- antiperovskite Fe3RhN (space group Pm-3m, #221), +0.5% biaxial strain in the (001) plane: PBE max. atomic spin moment ms 2.527 Bohr magnetons, energy difference ΔE with respect to the unstrained lattice 0.561 meV per atom, average of the two in-plane principal stresses (tension taken as positive) 1.662 GPa
- TiGaCl6 (space group R3, #146): LDA max. atomic spin moment ms 0.603 Bohr magnetons
- Cs2RbCrO3 (space group P2_1/c, #14): r2SCAN max. atomic spin moment ms 2.770 Bohr magnetons
- Sr5Ni2V3O14 (space group P-3m1, #164): PBE+U max. atomic spin moment ms 1.760 Bohr magnetons
- CsK2MnF5 (space group P4/mbm, #127): r2SCAN max. atomic spin moment ms 4.520 Bohr magnetons
- CrTaO4 (space group Pmn21), spins ferromagnetic: PBEsol max. atomic spin moment ms 2.282 Bohr magnetons
- MnP-type FeAs (space group Pnma, #62), +2.4% biaxial strain in the (010) plane: WC max. atomic spin moment ms 1.411 Bohr magnetons; vs experimental value: unstrained FeAs (MnP type, Pnma): ordered moment = 0.5 μB (for Fe, double-helical magnetic order)
- CrMnP2S6 (space group C2), +0.5% biaxial strain in the (001) plane: LDA max. atomic spin moment ms 3.765 Bohr magnetons
- Mn2AlO4 (space group Imma, #74), +1.5% biaxial strain in the (001) plane: PBE (remark: doubtful: differences from other cells or methods may come from unequal k-meshes, smearings or other settings) max. atomic spin moment ms 3.563 Bohr magnetons
- NaRuO2 (space group R-3m, #166), -4.5% uniaxial strain along [0001], other dimensions held: RPBE max. atomic spin moment ms 0.823 Bohr magnetons
- Tl4FeF7 (space group F-43m, #216): r2SCAN max. atomic spin moment ms 4.290 Bohr magnetons
- La2CoIrO6 (space group P2_1/c, #14): PBE+U max. atomic spin moment ms 2.690 Bohr magnetons
- Tl2Mn2O7 (space group Fd-3m, #227): r2SCAN max. atomic spin moment ms 2.970 Bohr magnetons; vs experimental value: ordered moment = 2.907 μB (for Mn, neutron powder diffraction)
- SrCoNi4As3 (space group Cmcm, #63): PBE max. atomic spin moment ms 0.000 Bohr magnetons
- Ni4SiO7 (space group P6_3, #173): PBE+U max. atomic spin moment ms 1.780 Bohr magnetons
- VTaO4 (space group R-3m), on the lattice of LuTaO4: PBE max. atomic spin moment ms 1.957 Bohr magnetons
- LiNbO3-type NiTiO3: revPBE max. atomic spin moment ms 1.462 Bohr magnetons; vs experimental value: NiTiO3 (R-3): ordered moment = 2.25 μB (powder, for Ni, neutron diffraction)
- monoclinic KCrF3, -2.4% biaxial strain in the (001) plane: PBE max. atomic spin moment ms 3.715 Bohr magnetons, energy difference ΔE with respect to the unstrained lattice 5.557 meV per atom, average of the two in-plane principal stresses (tension taken as positive) -2.295 GPa; vs experimental value: KCrF3 (C2/m): ordered moment = 3.34 μB (for Cr, at 10 K, by neutron diffraction, on a polycrystal)
- NbFe2Al (space group Fm-3m, #225), on the lattice of VFe2Al: WC max. atomic spin moment ms 0.000 Bohr magnetons
- Ni3AuSi6 (space group R-3m, #166): PBE max. atomic spin moment ms 0.000 Bohr magnetons
- MnV2O6 (space group C2/m, #12): PBEsol (remark: doubtful) max. atomic spin moment ms 3.637 Bohr magnetons
- Be6Ni7Ge2 (space group Fd-3m, #227): PBE max. atomic spin moment ms 0.000 Bohr magnetons
- KNaNiF4 (space group I4mm): PBEsol max. atomic spin moment ms 1.706 Bohr magnetons
- Mn6O11F (space group Amm2, #38): PBE+U max. atomic spin moment ms 3.630 Bohr magnetons